NbWMoC3 (Amm2), (010) surface, 4.4 Å film by GGA-PBE → E_surf 3.13 J m⁻²
HfZrCN (P3m1) by GGA-PBE → lattice parameter a 3.218 Å, c-axis lattice parameter 5.540 Å, mass per unit volume 9.882 g/cm³, average nearest-neighbor distance 2.306 Å, mean Hf–neighbor distance (6 nearest neighbors) 2.308 Å
γ-MgAgSb(110), 11.4 Å film by GGA-PBEsol → density of states within about 0.2 eV of the Fermi energy 0.176 states/eV per atom
HfZr₂TiO₈ (I4̄) by CHGNet 0.3.0+D3(BJ) (machine-learned potential) (remark: doubtful: the cell and its end members may not have kept one structure) → alloy formation enthalpy from the I41/a parent compounds HfZrO₄ and ZrTiO₄ -0.138 meV atom⁻¹
In3BN4 (P-43m) by PET-OMAD-S (machine-learned potential) → incompressibility 170 GPa
GeC2O6 (C222) by r²SCAN (remark: doubtful) → directionally averaged hole effective mass (harmonic mean) 2.215 m₀
In6PAs3Sb2 (Cm), Sn substituting for In (site 2 of 6), 1 in 12 by PET-OMat-S (machine-learned potential) → substitutional energy 0.14 eV
Ge₄Si (Imma), neutral Si on the Ge site (site 4 of 4), 30-atom cell, Si-rich by SevenNet-0 (machine-learned potential) → defect formation enthalpy ΔH_f -0.02 eV
B1 YN(001), 14.6 Å film by LDA (remark: doubtful: it includes the strain energy of another functional's geometry) → E_surf 1.28 J m⁻²
Sn₃Ge₃Se₃TeS₂ (Amm2) by GGA-PBEsol → mass per unit volume 5.766 g/cm³, average nearest-neighbor distance 2.703 Å, lattice parameter a 5.787 Å, b 5.767 Å, c-axis lattice parameter 17.30 Å, mean Te–neighbor distance (6 nearest neighbors) 2.917 Å
cubic ZrN by MS2 → theoretical band-gap energy 0.00 eV; vs experiment: band gap 0 eV (NaCl type, a metal, no gap)
C14 Mg2Y (P63/mmc), (10-10) surface, 15.6 Å film by PET-MAD-S 1.6 (machine-learned potential) → E_surf 0.99 J m⁻²
In₄P₂AsSb (Pm), neutral P on the As site, 32-atom cell, from the pure elements by GGA-PBEsol → defect formation enthalpy ΔH_f 0.02 eV
La₂Zr₂O₇ (Fd3̄m) by r2SCAN+rVV10 → VRH shear modulus G 90.43 GPa, VRH-averaged elastic modulus E 231.1 GPa, elastic stiffness constant C11 285.5 GPa, elastic stiffness constant C12 117.5 GPa, elastic stiffness constant C44 94.97 GPa; vs experiment: shear modulus 94.2 GPa (pyrochlore, ceramic, 298 K, fully dense value, ultrasonic pulse-echo), Young's modulus 239 GPa (powder)
CdZn₂Te₃ (P3m1) by Stillinger-Weber (force field) → V/N 30.1 A^3/atom
ZrTiSi₂(010) (P2₁/m), 7.4 Å film by BLYP → density of states within about 0.2 eV of the Fermi energy 0.600 states/eV per atom